DFT results

Formula	Symmetry	Method	Remark	Cell volume per atom [Å3/atom]	lab value
Co2Ni2Cu	Immm	EAM (force field)	-	11.2	-
TaNbC$_{2}$	No. 5	PET-OMat-S (machine-learned potential)	-	12.3	-
TiSiO$_{4}$	No. 65	DFT-r2SCAN	-	9.1	-
VSnO$_{4}$	No. 65	DFT-PBEsol	-	11.0	-
ilmenite-type ZnTiO$_{3}$	-	rigid-ion Morse (force field)	-	10.4	-
Pd6SiGe2	P3	DFT-PBE	-	15.2	-
Al$_{2}$AsP	No. 115	DFT-PBEsol	-	21.6	-
Al2GaInO6	R3	RPBE+D3	-	10.1	-
CoAgSi$_{2}$	No. 26	PET-OMat-S (machine-learned potential)	doubtful: it relaxed to a cell whose proportions differ from the given one's by over 8%	14.2	-
Cu$_{5}$NiO$_{8}$	No. 166	SevenNet-0 (machine-learned potential)	-	10.3	-
CaInAlO$_{4}$	No. 160	DFT-PBEsol	-	12.5	-
Hf$_{4}$Ni$_{4}$SiGe$_{3}$	No. 215	DFT-PBE	-	16.6	-
Cd$_{3}$HgZnTe$_{5}$	No. 8	Stillinger-Weber (force field)	-	32.7	-
HfWO4	Cmmm	PET-OMAD-S (machine-learned potential)	-	11.8	-
Si$_{6}$GeC$_{5}$	No. 5	GFN1-xTB (tight binding)	doubtful: it relaxed to a cell whose proportions differ from the given one's by over 8%	13.1	-
InS	No. 194	PBE+D3(BJ)	-	26.4	InS (Pnnm): volume = 23.29 Å³/atom (diffraction)
Ga4AlPAs4	Cm	DFT-PBEsol	-	22.2	-
MnGeCl$_{6}$	No. 146	rev-vdW-DF2	-	23.6	-
Y2AlInN4	Pmm2	PET-OMAD-S (machine-learned potential)	-	12.4	-
CaMg$_{7}$O$_{2}$F$_{12}$	No. 6	SevenNet-0 (machine-learned potential)	-	11.4	-
Y$_{2}$Hf$_{2}$Zr$_{3}$Ti	No. 42	PET-OMat-S (machine-learned potential)	-	24.2	-
WRuO4	Cmmm	DFT-PBE	-	11.1	-
TaMo$_{2}$N$_{3}$	No. 155	MACE-MPA-0 (machine-learned potential)	-	10.3	-
Ga$_{3}$Al$_{2}$P$_{2}$As$_{3}$	No. 44	DFT-PBE	-	22.5	-